In experiments on ThSiO4 (I41/amd), the volume is 13.45 Å³/atom (diffraction). HSE06 predicts that ThSiO4 (thorium orthosilicate) (I4_1/a, tetragonal) has a volume of 12.0 Å³ per atom. r2SCAN predicts that Cr3CoH5 (I4/mcm) (no spin) has a volume of 6.3 Å³ per atom. r2SCAN predicts that WOs4 (P2_1/m, monoclinic) has a volume of 14.4 Å³ per atom. r2SCAN+U gives Ba2Fe4Cr2O11 (C2, monoclinic) a volume of 14.1 Å³ per atom. PBEsol gives NdThOs3Si3 (P4/nmm) a volume of 18.2 Å³ per atom. r2SCAN+rVV10 predicts that RbBa2LaTe4 (P2_1/m, monoclinic) has a volume of 41.9 Å³ per atom. r2SCAN gives Ti7B10C2 (R-3m, rhombohedral) a volume of 8.9 Å³ per atom. r2SCAN gives Mg2VO3 (C2/m, monoclinic) a volume of 9.5 Å³ per atom.